Computed values

orthorhombic CrIn2Se2S2 (Imma) by r2SCAN → formation energy -0.76 eV per atom
Ba2MgMoO6 (Fm-3m) by r2SCAN → a-axis lattice constant 8.095 Å [measured: a = 8.084 Å]
SrAuBi (F-43m), neutral Sr vacancy, 24-atom cell, from the pure elements by PBEsol → defect formation energy 3.13 eV
tetragonal W3GeSi5 (I4mm), (110) facet, 9.1 Å film by N12 (remark: doubtful: it includes the strain energy of another functional's geometry) → γ_surf 2.57 J/m²
trigonal neptunium trihydride (P-3m1), substitutional yttrium impurity at the neptunium site, 1 in 12 by PBEsol → substitution energy -2.08 eV
monoclinic Y6PSe3S2 (C2/m), (010) facet, 17.7 Å film by r2SCAN → γ_surf 1.03 J/m²
hexagonal SrAuSi (P63/mmc), neutral gold monovacancy, 24-atom cell by r2SCAN → mean density of states in a window of roughly ±0.4 eV centred on EF 0.592 states/eV per atom
Heusler MnCo2Si (Fm-3m), substitutional indium impurity at the cobalt site, 25% In by TASK → mean density of states in a window of roughly ±0.4 eV centred on EF 0.454 states/eV per atom, near-EF spin polarization -8.57 %, net magnetic moment of the simulation cell (spin only) 9.261 μB, highest spin moment of any atom 3.818 μB